Computed values

At the DFT (PBE) level, Sb_Mg in ZnMgO2 (P3m1) (-1% equibiaxial strain parallel to (0001), Sb doping level 11.1%) shows an a of 3.267 angstrom, a cell parameter along the c axis of 5.400 angstrom, an average nearest-neighbor distance at the 4-coordinate dopant site of 2.186 angstrom and a relative change in mean atomic volume of 2.673 %.

According to DFT (PBE), P_S in zinc-blende CdS (F-43m) (1 in every 16 substituted) has an a of 5.933 angstrom, an average nearest-neighbor distance at the 4-coordinate dopant site of 2.520 angstrom and a relative change in mean atomic volume of 0.053 %.

According to DFT (PBEsol), Hf2RuNi (P4/mmm) has an a of 3.173 angstrom, a cell parameter along the c axis of 6.389 angstrom, a theoretical density of 13.34 g/cm^3, an average nearest-neighbour interatomic distance of 2.747 angstrom and a minimum nearest-neighbour distance of 2.740 angstrom.

At the DFT (PBE) level, Pb_Ga in AlGaIn2N4 (Pm) (1 in every 4 substituted) shows an a of 5.535 angstrom, a b-axis length of 3.395 angstrom, a cell parameter along the c axis of 5.922 angstrom, an average nearest-neighbor distance at the 4-coordinate dopant site of 2.256 angstrom and a relative change in mean atomic volume of 3.494 %.

Experiment gives PdK2Cl6 (Fm-3m) a = 9.637 Å (K2PtCl6 type). According to DFT (PBE), PdK2Cl6 (Fm-3m) has an a of 9.955 angstrom.

According to DFT (PBEsol), a (110) film of Al2CuCo (≈10-Å-thick layer) has an a of 4.042 angstrom, a b-axis length of 5.906 angstrom, an average nearest-neighbour interatomic distance of 2.440 angstrom and a distance between the outermost atomic planes of 8.252 angstrom.

According to DFT (PBEsol), TaSiC2 (P3m1) has an a of 3.213 angstrom and a cell parameter along the c axis of 10.89 angstrom.

As measured, Nb4Ag2O11 (R3c) has c = 37.045 Å. According to r2SCAN meta-GGA, Nb4Ag2O11 (R3c) has an a of 6.208 angstrom and a cell parameter along the c axis of 37.24 angstrom.

At the DFT (PBEsol) level, W4Ge3Si5 (Cm) shows an a of 8.584 angstrom, a b-axis length of 3.243 angstrom and a cell parameter along the c axis of 12.57 angstrom.

At the DFT (PBE) level, Bi_As (next to 3 Ga and 1 In) in Ga4InP2As3 (R3m) (dopant: Bi, 16.7%) shows an a of 4.104 angstrom, a cell parameter along the c axis of 50.52 angstrom, an average nearest-neighbor distance at the 4-coordinate dopant site of 2.736 angstrom and a relative change in mean atomic volume of 3.782 %.

According to r2SCAN meta-GGA, Y_La (7-fold site) in Ti2La2SiO9 (C2/m) (1 in every 4 substituted) has an a of 16.81 angstrom, a b-axis length of 5.740 angstrom, a cell parameter along the c axis of 7.580 angstrom, an average nearest-neighbor distance at the 7-coordinate dopant site of 2.423 angstrom and a relative change in mean atomic volume of -2.194 %.

According to DFT (PBEsol), Ag_Ru (8-fold site) in Ga4Ru3 (C2/m) (-0.5% equibiaxial strain parallel to (100), Ag doping level 16.7%) has an a of 12.04 angstrom, a b-axis length of 4.047 angstrom, a cell parameter along the c axis of 5.072 angstrom, an average nearest-neighbor distance at the 8-coordinate dopant site of 2.667 angstrom and a relative change in mean atomic volume of 3.813 %.

At the DFT (PBEsol) level, AlIn2As2Sb (Imm2) shows an a of 4.293 angstrom, a b-axis length of 4.319 angstrom, a cell parameter along the c axis of 18.28 angstrom, a theoretical density of 5.176 g/cm^3, an average nearest-neighbour interatomic distance of 2.595 angstrom and a mean bond length at the Al site for 4-fold coordination of 2.579 angstrom.

In experiments on WSi2 (I4/mmm), a = 3.212, c = 7.835 Å (MoSi2 type). At the DFT (PBEsol) level, alpha-WSi2 shows an a of 3.204 angstrom and a cell parameter along the c axis of 7.817 angstrom.

At the DFT (PBE) level, C_N (site 2 of 3) in Sc4YN5 (R-3m) (1 in every 15 substituted) shows an a of 3.259 angstrom, a cell parameter along the c axis of 39.81 angstrom, an average nearest-neighbor distance at the 6-coordinate dopant site of 2.304 angstrom and a relative change in mean atomic volume of 0.776 %.

Measurements on K2Te (Fm-3m) find a = 8.168 Å (antifluorite) and a density of 2.52 g/cm³ (fluorite, pycnometric). At the DFT (PBE) level, antifluorite K2Te shows an a of 8.201 angstrom, a theoretical density of 2.478 g/cm^3, an average nearest-neighbour interatomic distance of 3.551 angstrom and a mean bond length at the K site for 4-fold coordination of 3.551 angstrom.

Measurements on CsO (Immm) find a = 4.322 Å (experimental cell quoted beside DFT, on the paper's own axes). According to r2SCAN meta-GGA, CsO (Immm) has an a of 4.338 angstrom, a b-axis length of 6.451 angstrom and a cell parameter along the c axis of 7.556 angstrom.

At the DFT (PBEsol) level, Mn_Si (site 1 of 3) in Ge5Si3 (R3m) (1 in every 12 substituted) shows an a of 3.961 angstrom, an average nearest-neighbor distance at the 4-coordinate dopant site of 2.393 angstrom and a relative change in mean atomic volume of 0.191 %.

According to r2SCAN meta-GGA, PtCuAl4 (R-3m) has an a of 4.112 angstrom and a cell parameter along the c axis of 20.25 angstrom.

According to DFT (PBE), VTiZrN3 (P3m1) has an a of 3.072 angstrom and a cell parameter along the c axis of 7.440 angstrom.

According to DFT-LDA, S_Br in vacancy-ordered double perovskite PtK2Br6 (Fm-3m) (1 in every 24 substituted) has an a of 9.964 angstrom, an average nearest-neighbor distance at the doped site of 2.278 angstrom and a relative change in mean atomic volume of -0.831 %.

According to DFT (PBEsol), Co3NiGeSi3 (R3) has an a of 6.271 angstrom and a cell parameter along the c axis of 7.756 angstrom.

When Fe2B (I4/mcm) is measured, a = 5.078, c = 4.249 Å (tetragonal) and the density is 7.34 g/cm³ (tetragonal). According to DFT (PBEsol), Fe2B (I4/mcm) has an a of 4.987 angstrom, a cell parameter along the c axis of 4.159 angstrom, a theoretical density of 7.865 g/cm^3, an average nearest-neighbour interatomic distance of 2.115 angstrom and a minimum nearest-neighbour distance of 2.079 angstrom.

At the DFT (PBEsol) level, Ni2PtMnMo4 (P4/mmm) shows an a of 3.734 angstrom, a cell parameter along the c axis of 7.628 angstrom, a theoretical density of 11.73 g/cm^3, an average nearest-neighbour interatomic distance of 2.602 angstrom and a mean bond length at the Mn site for 12-fold coordination of 2.606 angstrom.